First-principles data

At the r²SCAN+D3(BJ)-ATM+SOC level, Mo4S5Se2Te (space group Pm) shows a calculated smallest valence-to-conduction band gap at the same k-point of 1.464 eV.

In experiments on ZrSe2 (P-3m1), the smallest direct gap is 1.61 eV. At the r²SCAN+D3(BJ) level, rhombohedral zirconium diselenide (space group R-3m) shows a calculated smallest valence-to-conduction band gap at the same k-point of 1.385 eV.